Crystal  Symmetry  Case  Theory  Remark  Result  measured
ordered Mg$_{0.6}$Zn$_{0.4}$O  No. 12  +1.6% biaxial strain parallel to (001), zero out-of-plane strain  rigid-ion Morse (force field)  -  E(ε) − E(0) 5.924 meV/atom; average in-plane stress (tensile positive) 6.073 GPa  -
Zn$_{2}$HfSnN$_{4}$ (zinc hafnium tin nitride)  No. 7  -  HSEsol  -  calculated band gap E$_{g}$ 2.32 eV  -
PtLiSi  F-43m  +3% biaxial strain in the (001) plane  GGA-PBEsol  -  average DOS within approximately ±0.2 eV of the Fermi level 0.441 states/eV per atom; average Fermi velocity 8.162 10⁵ m/s; E(ε) − E(0) 9.048 meV/atom; average in-plane stress (tensile positive) 3.465 GPa  -
Mg2ZnO3  P-3m1  -1% biaxial strain in the (0001) plane  PET-OMat-S (machine-learned potential)  -  volume per atom 9.7 Å³/atom  -
Pt$_{2}$Re$_{2}$Se$_{7}$Te  No. 6  -  SevenNet-0 (machine-learned potential)  doubtful: it includes the strain energy of another functional's geometry  formation energy -0.22 eV per atom  -
ordered TiSi$_{0.75}$Ge$_{0.25}$  No. 65  -  LDA  -  average DOS within approximately ±0.2 eV of the Fermi level 0.568 states/eV per atom  -
SrCaZrTiO$_{6}$  No. 216  -  SCAN  -  calculated band gap E$_{g}$ 2.85 eV  -
Heusler MnCo$_{2}$Si  No. 225  -  GGA-PBEsol  -  volume per atom 10.7 Å³/atom  volume = 11.09 Å³/atom (diffraction)
Pb$_{3}$Hf$_{2}$SnO$_{9}$ (lead hafnium tin oxide)  No. 6  using the Pb$_{3}$Ti$_{2}$SnO$_{9}$ cell parameters  r²SCAN  doubtful  conduction-band effective mass 0.33 m_0  -
elpasolite-type Cs$_{2}$AgInF$_{6}$  -  -  PBE+D3(BJ)  -  formation energy -2.55 eV per atom  -
NbW2MoS8  Pmm2  +3% biaxial strain in the (010) plane  r²SCAN  -  average DOS within approximately ±0.4 eV of the Fermi level 0.210 states/eV per atom  -
ordered Sn$_{0.125}$Ge$_{0.25}$Si$_{0.625}$  No. 156  under 4 GPa pressure  LDA  -  volume per atom 20.6 Å³/atom  -
Cd4SSeTe2  R3m  +4.5% isotropic strain within the (0001) plane  PET-OMat-S+D3(BJ) (machine-learned potential)  -  volume per atom 32.2 Å³/atom  -
SnGe6Si  Cm  -3% biaxial strain in the (001) plane  GGA-PBEsol  -  lattice parameter a 14.65 Å; b-axis lattice constant 3.940 Å; c-axis lattice parameter 7.082 Å; density 5.267 g/cm³; average nearest-neighbour interatomic distance 2.422 Å; shortest Sn nearest-neighbour distance 2.518 Å  -
AlB$_{3}$N$_{4}$  No. 215  [111] axis strained uniaxially by +4.5%  GGA-PBE  -  calculated minimum direct band gap 3.443 eV  -
CaInAs (calcium indium arsenide)  No. 156  -  SevenNet-0+D3(BJ) (machine-learned potential)  -  volume per atom 26.4 Å³/atom  -
CdHg$_{7}$S$_{6}$Te$_{2}$  No. 156  -  LDA  doubtful: it includes the strain energy of another functional's geometry  formation energy -0.27 eV per atom  -
IrCo2Cu2Al10  P4mm  +1% biaxial strain in the (001) plane  GGA-PBEsol  -  volume per atom 15.8 Å³/atom  -
ordered Mg$_{0.5}$Zn$_{0.5}$O  No. 26  [100] axis strained uniaxially by +1.6%  GGA-PBEsol  -  d$_{max}$ from O to its first coordination shell 1.990 Å; average lateral strain -0.610 %  -
MgCd2HgS4  Amm2  -  PET-MAD-S 1.6 (machine-learned potential)  -  volume per atom 24.9 Å³/atom  -
Sb$_{2}$Se$_{2}$Te  -  freestanding sheet  PET-OMat-S (machine-learned potential)  -  average in-plane Young's modulus of the sheet 45.75 N/m  -
ordered Ge$_{0.25}$Si$_{0.75}$  No. 156  -  LDA  -  volume per atom 20.0 Å³/atom  -
B2 HfCo  No. 221  -  MACE-MPA-0 (machine-learned potential)  -  volume per atom 15.6 Å³/atom  volume = 15.84 Å³/atom (diffraction)
InGaS2  P-6m2  -  PBE+D3(BJ)  -  conduction-band effective mass 0.17 m_0  -
ordered InP$_{0.8}$Sb$_{0.2}$  No. 160  -  GFN1-xTB (tight binding)  -  volume per atom 27.9 Å³/atom  -
W4S7Se  Pm  +1% uniaxial strain along [010]  PBE+D3(BJ)  -  volume per atom 17.8 Å³/atom  -
LiFeO$_{2}$ (lithium iron oxide)  No. 12  -  GGA-PBEsol  -  mean Li-site bond distance (CN = 6) 2.106 Å  -
Ca$_{3}$Mn$_{2}$O$_{8}$ (calcium manganese oxide)  No. 166  -  HSE06  -  calculated band gap E$_{g}$ 3.08 eV  -
Nb$_{2}$Zr$_{2}$TiN$_{5}$ (niobium zirconium titanium nitride)  No. 166  -  GGA-PBEsol  -  volume per atom 10.7 Å³/atom  -
RuMn$_{3}$N (ruthenium manganese nitride)  No. 5  -  GGA-PBE  not the ground state; doubtful  calculated band gap E$_{g}$ 0.00 eV  -
Sn$_{2}$Ge$_{3}$SSe$_{4}$  No. 8  (001)-plane biaxial strain: -0.5%  r²SCAN  -  volume per atom 24.8 Å³/atom  -
ordered In$_{0.4}$Ga$_{0.6}$P  No. 5  -  GFN1-xTB (tight binding)  -  lowest ω$_{opt}$(Γ) (< 0 if imaginary) 79.64 cm^-1  -